Computed values

Q: What does PBE+D3(BJ) give for Cd2As3I (space group C2/c)?
A: The electron effective mass is 0.25 m_0.

Q: What does GGA-PBE give for CoNiCu (space group P3m1) (-1% uniaxial strain along [1-100])?
A: The total magnetic moment per atom is 0.72 μ_B/atom.

Q: What does SCAN give for RuTaO$_{4}$ (space group Cmmm)?
A: The D(E) averaged from about 0.2 eV below to about 0.2 eV above E$_{F}$ is 0.309 states/eV per atom, the spin polarisation near the Fermi level is -72.84 % and the highest spin moment of any atom is 0.858 Bohr magnetons.

Q: What does GGA-PBE give for B2 ZrRu (space group Pm-3m) (remark: doubtful)?
A: The mean magnitude of the group velocity on the Fermi surface is 6.003 10⁵ m/s.

Q: What does GGA-PBE give for GeHfO$_{4}$ (space group P2$_{1}$/m) (remark: doubtful: it includes the strain energy of another functional's geometry)?
A: The formation energy from the elements is -2.47 eV/atom.

Q: What does DFT-LDA give for zinc-blende GaP (space group F-43m)?
A: The static dielectric constant κ is 12.5.
As measured, GaP (F-43m) has a static permittivity of 11.1 (zincblende, 300 K).

Q: What does SCAN give for NiAs-type chromium antimonide (space group P6$_{3}$/mmc) (spins alternating (10-10) planes)?
A: The total magnetic moment per atom is 0.00 μ_B/atom.

Q: What does GGA-PBEsol give for octalithium plumbate (space group R-3) (remark: without LO-TO splitting)?
A: The highest-frequency Γ mode without LO–TO splitting is 610 cm^-1.

Task: estimate the r²SCAN result for norsethite BaMgC$_{2}$O$_{6}$ (space group R-3m) (+2.25% biaxial strain in the (10-10) plane) (remark: doubtful).
Answer: hole effective mass (harmonic mean over directions) 1.901 m_0

Task: estimate the GGA-PBE result for CoAuAl (space group Pm) (at 2.5 GPa).
Answer: D(E) averaged from about 0.4 eV below to about 0.4 eV above E$_{F}$ 0.880 states/eV per atom, spin polarisation near the Fermi level -52.60 % and highest spin moment of any atom 1.214 Bohr magnetons

Q: What does rev-vdW-DF2 give for Sn$_{2}$GeSe$_{3}$ (space group P-3m1) (-0.75% biaxial strain in the (0001) plane)?
A: The E$_{strain}$ is 0.787 meV atom⁻¹ and the average in-plane stress (tensile positive) is -0.624 GPa.

Q: What does GGA-PBEsol give for Hf$_{3}$TiC$_{4}$ (space group Pmmm) (-1% biaxial strain in the (001) plane)?
A: The D(E) averaged from about 0.2 eV below to about 0.2 eV above E$_{F}$ is 0.144 states/eV per atom, the E$_{strain}$ is 4.281 meV atom⁻¹ and the average in-plane stress (tensile positive) is -5.836 GPa.

Task: estimate the GGA-PBEsol result for D03 triiron aluminide (at 10 GPa).
Answer: mean magnitude of the group velocity on the Fermi surface 2.149 10⁵ m/s and highest spin moment of any atom 2.194 Bohr magnetons
Experimentally, Fe3Al (D03, Fm-3m) at ambient pressure has an ordered moment of 1.46 μB (for Fe, 298 K, A site, neutron diffraction).

Q: What does GGA-PBE give for HfW$_{2}$Mo$_{3}$N$_{6}$ (space group P-3m1) (at 2 GPa)?
A: The D(E) averaged from about 0.4 eV below to about 0.4 eV above E$_{F}$ is 0.389 states/eV per atom.

Q: What does PET-OMAD-S (machine-learned potential) give for Ga4PAs2Sb (space group Pmm2) (remark: without LO-TO splitting)?
A: The highest-frequency Γ mode without LO–TO splitting is 345 cm^-1.

Task: estimate the r²SCAN result for clausthalite (lead selenide).
Answer: calculated energy band gap 0.65 eV
When it is measured, the band gap is 0.27 eV (cubic, 300 K).

Task: estimate the GGA-PBEsol result for Ga$_{3}$AlO$_{6}$ (space group Cm) (-2% uniaxial strain along [010]).
Answer: E$_{strain}$ 3.909 meV atom⁻¹ and uniaxial stress (+ tensile, − compressive) -6.095 GPa

Q: What does DFT-LDA give for a sheet of VWSe4 (remark: doubtful)?
A: The work function is 5.58 eV.

Task: estimate the GGA-PBE result for Cd$_{3}$Be$_{3}$SSe$_{5}$ (space group P3m1).
Answer: G$_{VRH}$ 22.82 GPa, polycrystalline Young's modulus (Hill) 60.19 GPa, elastic constant C$_{11}$ 79.29 GPa, elastic constant C$_{12}$ 37.04 GPa and elastic constant C$_{13}$ 35.52 GPa

Task: estimate the DFT-LDA result for hafnium oxide (space group P4$_{2}$/nmc).
Answer: mean atomic volume 10.5 Å³ per atom
Measurements on HfO2 (P21/c) find a volume of 11.53 Å³/atom (diffraction).

Task: estimate the r²SCAN result for TaSn2S6 (space group P-3m1) (remark: doubtful: it includes the strain energy of another functional's geometry).
Answer: formation energy from the elements -0.71 eV/atom

Task: estimate the WC result for h-tungsten trioxide (space group P6/mmm).
Answer: formation energy from the elements -2.19 eV/atom
Experimentally, WO3 (P21/c) has a formation enthalpy of -201.45 kcal/mol (298 K, yellow form).

Q: What does LDA (VWN) give for BiAlO$_{3}$ (space group R3m) (+1.5% biaxial strain in the (0001) plane)?
A: The electron effective mass is 0.31 m_0.

Q: What does GGA-PBE give for a sheet of FeCl2?
A: The calculated energy band gap is 0.00 eV.

Q: What does SCAN give for zinc-blende ZnSe (space group F-43m)?
A: The G$_{VRH}$ is 30.26 GPa, the polycrystalline Young's modulus (Hill) is 78.99 GPa, the elastic constant C$_{11}$ is 96.59 GPa, the elastic constant C$_{12}$ is 53.20 GPa and the elastic constant C$_{44}$ is 37.81 GPa.
Experimentally, it has a shear modulus of 29.1 GPa, a Young's modulus of 70 GPa, a C11 of 82.6 GPa (cubic), a C12 of 50.7 GPa (cubic) and a C44 of 44.1 GPa (298 K).

Q: What does GGA-PBEsol give for YNb (space group P-6m2)?
A: The bulk modulus B$_{0}$ is 87 GPa.

Task: estimate the GGA-PBE result for cubic SrSnO3 (space group Pm-3m).
Answer: G$_{VRH}$ 87.73 GPa, polycrystalline Young's modulus (Hill) 218.2 GPa, elastic constant C$_{11}$ 275.4 GPa, elastic constant C$_{12}$ 75.19 GPa and elastic constant C$_{44}$ 80.34 GPa

Task: estimate the DFT-LDA result for MgCdZn2O4 (space group P3m1) (at 16 GPa).
Answer: mean atomic volume 11.3 Å³ per atom

Q: What does PBE+D3 give for indium monotelluride (space group P6$_{3}$/mmc) (-3.6% biaxial strain in the (0001) plane)?
A: The E$_{strain}$ is 19.58 meV atom⁻¹ and the average in-plane stress (tensile positive) is -2.492 GPa.

Task: estimate the GW (G₀W₀@PBE) result for LuNbP$_{2}$I$_{2}$ (space group Pm) (+4.5% biaxial strain in the (100) plane) (remark: doubtful).
Answer: calculated minimum direct band gap 1.841 eV

Task: estimate the MACE-MPA-0 (machine-learned potential) result for SnGeO4 (space group I-4m2).
Answer: mean atomic volume 12.6 Å³ per atom

Q: What does PBE+D3(BJ) give for W4S3Se5 (space group P3m1) (-2% biaxial strain in the (0001) plane)?
A: The mean atomic volume is 18.3 Å³ per atom.